Simulation summary

- YAG (Y₃Al₅O₁₂) (No. 230): r2SCAN+rVV10 heat of formation -3.64 eV atom⁻¹; vs experimental value: formation enthalpy = -7177 kJ/mol (298 K, calorimetry)